Calculated properties

crystal & space group & system & theory & remark & ionization energy [eV] & lab value \\
\hline
InGa2Al2As5 & R3m & (11-20) surface, 6.1 Å film & PBEsol & - & 5.14 & - \\
(110) B1 AgCl surface & - & 9.6-Å-thick slab & r2SCAN+rVV10 & - & 5.63 & AgCl (Fm-3m): ionisation energy 6 eV (photoemission threshold) \\
(0001) hexagonal Na$_{3}$Sb surface & - & 18.9-Å-thick slab & LDA & - & 3.02 & Na3Sb (P63/mmc): ionisation energy 3.1 eV (film, effective photoemission threshold of photocathode) \\
(001) LiI surface & Fm-3m & 5.9-Å-thick slab & LDA & - & 6.30 & LiI (Fm-3m): ionisation energy 7.3 eV (photoemission threshold) \\
(110) zincblende CdTe surface & F-43m & 9.1-Å-thick slab & PBEsol & - & 5.25 & ionisation energy 5.78 eV ((110) face) \\
(110) zincblende BeTe surface & - & 9.9-Å-thick slab & PBEsol & - & 5.28 & - \\
HgZrS3 & R-3c & (11-20) surface, 9.9 Å film & WC & - & 6.06 & - \\
Si2GeSn & R3m & (11-20) surface, 8.2 Å film, hydrogen-capped & PBEsol & - & 4.59 & - \\
ZnAlGaP$_{2}$I$_{2}$ & - & ultrathin sheet & optB88-vdW & doubtful & 5.44 & - \\
(111) cubic Ag$_{2}$O surface & - & 10.9-Å-thick slab & HSE06 & - & 5.75 & - \\
(100) ZnSiO$_{3}$ surface & C2/m & 17.6-Å-thick slab & HSE06@PBE & - & 7.74 & - \\
(110) zincblende SnGe surface & - & H-terminated 8.6 Å slab & PBE+SOC & - & 4.46 & - \\
ZnTiAs$_{2}$S$_{8}$ & C2 & ultrathin sheet, thickness 1 layer & HSE06 & - & 6.58 & - \\
ZrSSe & - & ultrathin sheet & PBE & - & 5.84 & - \\
SnSiC2 & R3m & (11-20) surface, 10.0 Å film & r2SCAN & - & 5.14 & - \\
(010) GaAl$_{3}$N$_{4}$ surface & Cm & 6.3-Å-thick slab & PBE & - & 5.84 & - \\
SnGeSe$_{4}$ & C2/m & ultrathin sheet, 2-layer & LDA & - & 5.90 & - \\
(100) YTaO$_{4}$ surface & P2$_{1}$ & 15.3-Å-thick slab & PBE & - & 6.92 & - \\
(11-20) K$_{4}$SeTe surface & R-3m & 11.1-Å-thick slab & HSE06@PBE & - & 4.28 & - \\
ZnTiO2Cl2 & - & sheet & PBEsol & doubtful & 7.50 & - \\
CsMgCl3 & P63/mmc & (10-10) surface, 12.5 Å film & LDA & - & 6.28 & - \\
Bi2O2Se & I4/mmm & (101) surface, 11.1 Å film & PBEsol & - & 4.60 & Bi2O2Se (I4/mmm): ionisation energy 5.1 eV (n-type, valence band level) \\
Ga2AlP2As & P3m1 & (11-20) surface, 9.8 Å film & PBEsol & - & 5.31 & - \\
In6Se5S & Cm & sheet, 1 layer & rev-vdW-DF2 & doubtful & 6.25 & - \\
(010) InGaAlSb$_{3}$ surface & Imm2 & 8.9-Å-thick slab & LDA & - & 4.70 & - \\
rhombohedral WS$_{2}$ & - & ultrathin sheet, 2-layer & PW91 & doubtful & 5.24 & WS2 (R3m): ionisation energy 5.74 eV (film, 1 layer) \\
(110) ScInN$_{2}$ surface & P4/mmm & 6.8-Å-thick slab & rSCAN & - & 3.91 & - \\
(11-20) GaInAsSb surface & R3m & 8.8-Å-thick slab & revPBE & - & 4.67 & - \\
SnPtS$_{4}$ & P2/m & ultrathin sheet, 2-layer & PBE+D3(BJ) & - & 6.08 & - \\
(010) SrCa$_{3}$O$_{4}$ surface & C2/m & 6.9-Å-thick slab & HSE06@PBE & - & 4.76 & - \\
CrSiTe$_{3}$ & R-3 & ultrathin sheet, 2-layer & LDA & - & 5.23 & - \\
TaPO5 & - & (100) film, about 10 Å thick (on the ordered crystal's own axes), with Se for the outermost O & HSE06@PBE & - & 6.13 & - \\